Calculated properties

crystal; space group; system; theory; remark; bulk elastic modulus [GPa]; experiment
tetragonal Bi4As; I4/mmm; -; PBE; -; 25; -
rhombohedral Nb3Hf2N5; R-3m; -; PET-MAD-S 1.6 (machine-learned potential); -; 231; -
cubic Mo; Im-3m; -; PBEsol; -; 277; bulk modulus 262.6 GPa (bcc, 298 K)
hexagonal AlBNSb; P-6m2; -; rVV10; doubtful: it relaxed to a cell whose proportions differ from the given one's by over 8%; 61; -
trigonal NiCoTiSi6; P3m1; -; PET-OMat-S (machine-learned potential); -; 136; -
TiRuTe; F-43m; -; PBEsol; -; 163; -
trigonal Al3ScO6; P-3m1; -; MACE-MPA-0 (machine-learned potential); -; 196; -
CrN; I4/mmm; -; r2SCAN; -; 270; CrN (Pnma): bulk modulus 262 GPa (powder, 295 K, synchrotron XRD in a diamond-anvil cell)
NbWGe2Si2; Amm2; -; PET-OMat-S (machine-learned potential); -; 164; -
rock-salt HgTe; -; initial space group R-3m; PBEsol; -; 60; HgTe (zincblende, F-43m): bulk modulus 42.3 GPa
HgSnSeTe; P4/mmm; -; PET-MAD-S 1.6 (machine-learned potential); -; 51; -
rhombohedral AlBi3O6; R3; -; PBEsol; doubtful: the cell is unstable against strain in DFT; 107; -
trigonal MoWS2Se2; P3m1; -; rev-vdW-DF2; -; 55; -
tetragonal AlIn2As3; I-4m2; -; MACE-MPA-0 (machine-learned potential); -; 59; -
monoclinic ScIn5N6; Cm; -; GFN1-xTB (tight binding); -; 75; -
trigonal NiCo2Rh; P3m1; -; MACE-MPA-0 (machine-learned potential); -; 213; -
rhombohedral KAsO2; R-3m; -; MACE-MPA-0 (machine-learned potential); -; 79; -
monoclinic SnCdSi2O7; C2; -; MACE-MPA-0 (machine-learned potential); -; 146; -
rhombohedral InBNP; R3m; -; LDA; -; 139; -
monoclinic Zn4SiS6; Cc; -; SevenNet-l3i5 (machine-learned potential); -; 46; -
B2 AuY; Pm-3m; -; BLYP; -; 84; -
monoclinic ordered Ta0.8Nb0.2C; C2/m; -; PET-OMAD-S (machine-learned potential); -; 301; -
rutile SnO2; P42/mnm; -; PBE; -; 172; bulk modulus 218 GPa (cassiterite, isothermal)
Sn; Pm-3m; -; PET-MAD-S 1.6 (machine-learned potential); -; 45; Sn (I41/amd): bulk modulus 58.2 GPa (cast)
trigonal CdSe; P3221; -; PBE+D3(BJ); -; 22; CdSe (wurtzite, P63mc): bulk modulus 53.7 GPa
YNbFe4; F-43m; -; PET-OMat-S (machine-learned potential); -; 117; -
orthorhombic ordered Si0.5Ge0.5; Imm2; -; r2SCAN; -; 84; -
monoclinic GaSbTe3; Cc; -; PET-OMAD-S (machine-learned potential); -; 21; -
trigonal MgSiN2; P3m1; -; SevenNet-l3i5 (machine-learned potential); -; 160; MgSiN2 (Pna21): bulk modulus 184 GPa (powder)
moissanite-6H (SiC); -; -; PET-OMAD-S (machine-learned potential); -; 213; bulk modulus 226 GPa (6H polytype, single crystal, 300 K, single-crystal XRD in diamond anvil cell)
cubic NaSb2; Fd-3m; same cell size and shape as NaBi2; PBEsol+D3(BJ); -; 26; -
monoclinic RuAg2LuO4; C2/m; -; SevenNet-0 (machine-learned potential); -; 125; -